Computed values

| crystal | space group | case | theory | remark | result | experiment |
|---|---|---|---|---|---|---|
| BrHHfTe | R3m, rhombohedral | - | HSE06+D3 | - | V/N 20.7 A^3/atom | - |
| KAgSiF6 | P312 | neutral O interstitial, 27-atom cell | rSCAN | - | net spin magnetisation per cell 2 μ_B; largest local spin magnetic moment μ_spin 0.951 μ_B | - |
| Au₅Pd₂Zn | Pbam, orthorhombic | Pt_Au (site 3 of 3), site fraction 1/20 | HSE | - | electronic DOS in a window of about ±0.4 eV centered on the Fermi energy 0.235 states/eV per atom | - |
| SrMn2F6 | P-31m | (10-11) surface, 10.5 Å film | HSE | doubtful: the result may have an error that comes from the set-up or the analysis | largest local spin magnetic moment μ_spin 4.452 μ_B | - |
| MoNbS₈V₂ | Imm2, orthorhombic | Ti_V, site fraction 1/4 | GGA-PBEsol | - | electronic DOS in a window of about ±0.4 eV centered on the Fermi energy 0.488 states/eV per atom; spin polarization near the Fermi level 15.76 %; net spin magnetisation per cell 3.157 μ_B; largest local spin magnetic moment μ_spin 1.142 μ_B | - |
| BiNiSn | - | slab cut parallel to the (112̄0) plane, roughly 8 angstroms thick, using the ordered phase's crystallographic axes | HISS | doubtful | electronic DOS in a window of about ±0.2 eV centered on the Fermi energy 0.287 states/eV per atom | - |
| ordered inverse spinel O₄TiZn₂ | - | Mn_Zn (4-fold site), site fraction 1/8 | LDA+U | - | net spin magnetisation per cell 5 μ_B; largest local spin magnetic moment μ_spin 4.592 μ_B | - |
| O₃Y₂ | C2/m, monoclinic | - | r²SCAN | - | second-order elastic constant C33 183.3 GPa; second-order elastic constant C44 88.03 GPa; ν_H 0.347; polycrystalline P-wave velocity 6.308 km/s; transverse sound velocity v_t of the polycrystalline aggregate 3.055 km/s; θ_D from the mean sound velocity 429.0 K | O3Y2 (Ia-3): Poisson's ratio 0.296 (ceramic, dynamic elastic sphere resonance), longitudinal speed of sound 6.876 km/s (polycrystal, 99.99% dense, ultrasonic pulse-echo); O3Y2 (bixbyite, Ia-3): Debye temperature 460 K; O3Y2 (cubic, Ia-3): transverse speed of sound 3.609 km/s (polycrystal, 298 K, resonance) |
| Ga₂InSn | P4/nmm, tetragonal | (100) slab, thickness t = 4.9 Å | r²SCAN | doubtful | electronic DOS in a window of about ±0.2 eV centered on the Fermi energy 0.465 states/eV per atom | - |
| Al₃IrLa | I4mm, tetragonal | (100) slab, thickness t = 10.7 Å | vdW-DF-C09 | doubtful: it includes the strain energy of another functional's geometry | surface energy σ 1.70 J/m^2 | - |
| ZrTaIr6 | P4/mmm | neutral Ir-on-Zr antisite, 32-atom cell, from the pure elements | r²SCAN+SOC | doubtful: it includes the strain energy of another functional's geometry | formation energy E_f 4.20 eV | - |
| Rh₃S₈ | R3̄, rhombohedral | Se_S (4-fold site), site fraction 1/24 | HSE | - | electronic DOS in a window of about ±0.4 eV centered on the Fermi energy 0.254 states/eV per atom | - |
| Ba3SrPBr5 | Imm2 | - | MACE-MPA-0+D3(BJ) (machine-learned potential) | - | ΔE_f -2.17 eV atom⁻¹ | - |
| EuCu2Ge2 | Fmmm | - | SevenNet-l3i5 (machine-learned potential) | - | V/N 18.1 A^3/atom | - |
| ScPdGa | P-62m | - | GGA-PBEsol | - | electronic DOS in a window of about ±0.2 eV centered on the Fermi energy 0.676 states/eV per atom | - |
| ordered Sc₂S₀.₅Se₂.₅ | C2/m, monoclinic | P_Se (site 1 of 3), site fraction 1/15 | r²SCAN | - | a-axis length 16.60 Å; cell length b 3.812 Å; lattice parameter c 7.690 Å; ⟨d_NN⟩ (dopant site, 4-fold coordination) 2.627 Å; per-atom volume change ΔV/V_0 -0.752 % | - |
| Ga₃V₅ | I4̄m2, tetragonal | (100) slab, thickness t = 3.6 Å | r²SCAN | - | surface energy σ 2.27 J/m^2 | - |
| Cd₄HgSe₂Te₃ | Cm, monoclinic | As_Te (site 2 of 3), site fraction 1/9 | r²SCAN | - | substitution energy E_sub 1.06 eV | - |
| Te₃V | P2₁/m, monoclinic | freestanding sheet, 1L | HSE06+D3(BJ) | doubtful: the run may have ended in a false, metastable or unconverged electronic or spin state | magnetic moment per atom 0.30 μB per atom | - |
| IrTaZn₂ | I4̄m2, tetragonal | (100) slab, thickness t = 10.4 Å | r²SCAN+D3(BJ)+SOC | - | work function φ 4.79 eV | - |
| Fe5Ge3 | P63/mcm | - | r²SCAN+rVV10 | - | electronic DOS in a window of about ±0.4 eV centered on the Fermi energy 0.676 states/eV per atom; spin polarization near the Fermi level -51.55 %; largest local spin magnetic moment μ_spin 2.846 μ_B | Fe5Ge3 (B8_2, P63/mmc): ordered moment 1.9 μB (for Fe, 0 K, 2d site) |
| AgRh₂Se₄ | I4₁/amd, tetragonal | neutral Rhᵢ, 28-atom host supercell, chemical potentials taken from the elemental phases | SCAN+rVV10 | doubtful: it includes the strain energy of another functional's geometry | formation energy E_f 0.77 eV | - |
| AgK₂Se₄V | Fddd, orthorhombic | (100) slab, thickness t = 7.3 Å | DFT-LDA | - | largest local spin magnetic moment μ_spin 2.699 μ_B | - |
| O₇V₂Zr | Pa3̄, cubic | - | HSE | - | calculated largest eigenvalue gap in the neighborhood of the Fermi level 4.008 eV; calculated occupied-unoccupied gap 4.008 eV | optical gap 2.05 eV (ceramic, 298 K, UV-vis absorption) |
| BiSbS2I2 | Pmn21 | sheet, 2 layers | HSE06@PBE | - | calculated energy gap 2.33 eV | - |
| Br₂HfS₂ | - | Te_S (site 2 of 2) in a sheet, site fraction 1/12 | HSE | - | E_vac − E_VBM 6.47 eV | - |
| MoPdSe₆Zr | Cm, monoclinic | neutral Va_Se (site 4 of 6), 27-atom host supercell, chemical potentials taken from the elemental phases | r²SCAN+SOC | doubtful: it includes the strain energy of another functional's geometry | formation energy E_f 0.87 eV | - |
| BaBi₂Li₂Sr | P3̄m1, trigonal | - | PET-OMat-S (machine-learned potential) | - | ΔE_f -0.81 eV atom⁻¹ | - |
| LiCaSb | Pnma | neutral Sb interstitial, 24-atom cell | r²SCAN | - | max. displacement of host atoms 1.692 Å | - |
| NiO₃Sn | R3c, rhombohedral | Cu_Ni, site fraction 1/8 | mBJ | - | net spin magnetisation per cell 1 μ_B; largest local spin magnetic moment μ_spin 1.775 μ_B | - |
| Ti2NbN3 | Immm | under -2% of biaxial strain in the (010) plane | GGA-PBEsol | - | a-axis length 2.951 Å; cell length b 4.298 Å; lattice parameter c 8.889 Å | - |
| Hf6FeSn2 | P-62m | - | PBEsol+DMFT | - | highest long-lived on-site d-electron moment in the paramagnetic (PM) phase 0.214 μ_B; max. instantaneous d moment 1.743 μ_B; quasiparticle mass renormalization 1.071 | - |